First-principles data

compound & symmetry & functional & volume [Å³ per atom] & lab value \\
\hline
MnAg3Au6 & P-1, triclinic & r²SCAN & 17 & - \\
CeNi(BO3)2 & R-3, rhombohedral & r2SCAN+U & 11 & - \\
NiAlAtO6 & P42nm, tetragonal & r2SCAN+U & 11 & - \\
TaPdPt3 & C2/c, monoclinic & r²SCAN & 15 & - \\
TaNiRh2 & P4/mmm, tetragonal & r²SCAN & 14 & - \\
Mo3IrB3 & Cmcm, orthorhombic & r²SCAN & 11 & - \\
MgZr2Rh3 & P4/mmm, tetragonal & r²SCAN & 17 & - \\
La3NpO7 & P-1 & r2SCAN+U & 16 & - \\
CsCN7 & P212121, orthorhombic & r²SCAN & 16 & volume 15.95 Å³/atom (200 K, diffraction) \\
Cs2ReBr6 & Fm-3m, cubic & r2SCAN+rVV10 & 33 & - \\
Pu2BrF4 & R-3m & r2SCAN+U & 17 & - \\
Rb4LiCe3Se8 & R-3m, rhombohedral & r2SCAN+rVV10 & 31 & - \\
Cs2CuBr5 & I4mm, tetragonal & r2SCAN+rVV10 & 35 & - \\
Hf7AuC5 & Cmcm, orthorhombic & r²SCAN & 14 & - \\
Au13Zn3 & P4mm, tetragonal & r²SCAN & 17 & - \\
InGaBi2 & I-42d & r2SCAN+rVV10 & 35 & - \\
Y3Al2Ge4 & P-1 & r²SCAN & 21 & - \\
LiHfPtIn & F-43m, cubic & r²SCAN & 17 & - \\
K3LiCd2H8 & P-3m1 & r²SCAN & 16 & - \\
Ca2Rh5SnSi2 & P4/mbm, tetragonal & r²SCAN & 17 & - \\
Ag8Si & I4/mmm, tetragonal & r²SCAN & 17 & - \\
Li2BaNpF8 & C2, monoclinic & r²SCAN & 14 & - \\
Rh5IrIn6 & P2/m, monoclinic & r²SCAN & 16 & - \\
K2GeVF6 & P-1, triclinic & r2SCAN+U & 15 & - \\
VRuIr & Cmcm, orthorhombic & r²SCAN & 14 & - \\
HfSnSb & P4/nmm, tetragonal & r²SCAN & 24 & - \\
Mo2Mn4Zn3C3 & C2/c & r²SCAN & 12 & - \\
Sc2Pt2Si & C2/c, monoclinic & r²SCAN & 17 & - \\
Sr6Mn5O15 & R32 & r2SCAN+U & 13 & - \\
Rb5SiO4(OH) & C2/m, monoclinic & r²SCAN & 19 & - \\
C14H13ClCuN2O6 & P-1, triclinic & r2SCAN+rVV10 & 10 & - \\
ScZrZn & Cmcm & r²SCAN & 20 & - \\